Computed values

We ran MS0 on Ti3MoRu2 (space group P4/mmm, tetragonal) and found that its density of states within about 0.4 eV of the Fermi level is 0.650 states/eV per atom.

We ran DFT-PBEsol on Mg3Cd3Pt4Au2 (space group I4/mmm) and found that its formation energy is -0.52 eV per atom.

We ran OFR2 on V2Ga (space group I4/mmm) and found that its formation energy is -0.23 eV per atom.

When ordered HgSe0.2Te0.8 (space group I-4, tetragonal) is calculated with DFT-PBEsol (remark: doubtful), the lattice thermal conductivity along the c axis at 300 K is 1.404 W/(m K). Experimentally, HgSe0.2Te0.8 (alloy, zincblende, F-43m) has a thermal conductivity of 0.66 W/(m K) (polycrystal, 293 K, lattice part).

We ran PET-OMat-S (machine-learned potential) on FeIr4 (space group I4/m) (remark: not the ground state) and found that its formation energy is -0.05 eV per atom.

When VWIrCu (space group Pmmm, orthorhombic) is calculated with DFT-PBEsol, the lowest optical phonon at the zone centre (negative if imaginary) is 127.4 cm⁻¹, the electron-phonon coupling constant λ is 0.456 and the electrons' mean free path at 300 K is 6.418 nm.

We ran DFT-PBEsol on LaPdNiP2 (space group I-4m2, tetragonal) and found that its volume is 16.0 Å³ per atom.

When thortveitite-type scandium pyrogermanate (-1.5% biaxial strain in the (100) plane) is calculated with MACE-MPA-0+D3(BJ) (machine-learned potential) (remark: without LO-TO splitting), the highest zone-center phonon frequency is 951 cm⁻¹.

When TiV2S3Se3 (space group P3m1, trigonal) is calculated with rVV10, the elastic constant C13 is 17.20 GPa, the elastic constant C33 is 47.52 GPa, the elastic constant C44 is 13.92 GPa, the largest spin moment on one atom is 0.997 μB and the Poisson's ratio (Hill average) is 0.238.

We ran DFT-r2SCAN on Ag2CdVTe4 (space group I-42m, tetragonal) (-1% uniaxial strain along [001]) and found that its volume is 31.8 Å³ per atom.

When α-tellurium dioxide (-1.2% uniaxial strain along [100]) is calculated with HSE12s+SOC, the calculated smallest direct gap is 4.233 eV. In the lab, unstrained TeO2 (alpha-TeO2 (paratellurite), P41212) shows a smallest direct gap of 3.79 eV (powder, diffuse reflectance spectroscopy).

We ran DFT-PBEsol on Sc3SeO2 (space group Immm, orthorhombic) and found that its volume is 13.9 Å³ per atom.

When RhGeO4 (space group Cmmm, orthorhombic) is calculated with vdW-DF3-opt1, the density of states within about 0.2 eV of the Fermi level is 0.484 states/eV per atom.

When NaIrTe2 (space group P6_3/mmc, hexagonal) (+0.75% biaxial strain in the (0001) plane) is calculated with PBE0, the calculated band gap is 1.68 eV.

When wurtzite BeO (space group P63mc) (-2.25% uniaxial strain along [0001], other dimensions held) is calculated with PET-OMAD-S (machine-learned potential), the energy relative to the unstrained cell is 5.327 meV/atom and the uniaxial stress, positive in tension is -11.06 GPa.

We ran r2SCAN+D4 on KAlSiO4 (space group I-4, tetragonal) and found that its hole mass (harmonic mean over directions) is 2.460 m_e.